Task: estimate the HISS result for InGa4As4Sb (space group Cm).
Answer: computed band gap 1.04 eV

Task: estimate the LDA result for the (010) Ca2AlSi surface (space group Amm2) (15.5 Å thick film).
Answer: computed band gap 0.00 eV

Task: estimate the vdW-DF2 result for the (10-10) TaIrRh surface (space group P6_3/mmc) (11.4 Å thick film).
Answer: computed band gap 0.00 eV

Q: What does HSEsol give for the (100) Cd3Hg2S3Se2 surface (space group C2) (14.1 Å thick film)?
A: The computed band gap is 1.58 eV.

Task: estimate the rev-vdW-DF2 result for a freestanding sheet of SnGeS3 (space group P2_1/c) (2L).
Answer: computed band gap 1.50 eV
In the lab, bulk SnGeS3 (P21/c) shows a band gap of 2.23 eV.

Q: What does HSE06 give for ThPo2Br2 (space group C2/m)?
A: The computed band gap is 0.00 eV.

Task: estimate the HSE06 result for PbI2 (space group P3m1).
Answer: computed band gap 2.94 eV
Experiment gives PbI2 (P-3m1) a band gap of 2.3 eV.

Q: What does PBEsol give for the (10-11) Ag2Cu3 surface (space group R-3m) (9.4 Å thick film)?
A: The computed band gap is 0.00 eV.